First-principles data

MN15-L run on Cu7P in Fm-3m finished: N(E) within ~0.2 eV of EF = 0.288 states/eV per atom
rSCAN run on InGa3NAs3 in Pm finished: N(E) within ~0.2 eV of EF = 0.031 states/eV per atom
LDA+U run on BaMn2P2 in P-3m1 finished: N(E) within ~0.2 eV of EF = 0.768 states/eV per atom, spin polarisation in the vicinity of the Fermi level = -2.37 %, maximum atom-resolved spin moment = 1.590 μ_B; vs experimental value: BaMn2P2 (ThCr2Si2-type tetragonal, I4/mmm): ordered moment 4.2 μB (powder, for Mn, neutron diffraction)
WC run on quaternary Heusler MnCoNiSn finished: N(E) within ~0.2 eV of EF = 0.884 states/eV per atom, Fermi-surface average of vF = 3.187 10⁵ m/s, spin polarisation in the vicinity of the Fermi level = -45.97 %, maximum atom-resolved spin moment = 3.250 μ_B